{"compound": "L10 AuCu", "method": "EAM (force field)", "bulk modulus [GPa]": 123, "observed": "AuCu (alloy, Fm-3m): bulk modulus = 163 GPa ((C11+2C12)/3 from measured elastic constants)"}
{"compound": "As2In5Sb3", "space_group": "Cm", "method": "PET-MAD-S 1.6+D3(BJ) (machine-learned potential)", "bulk modulus [GPa]": 49}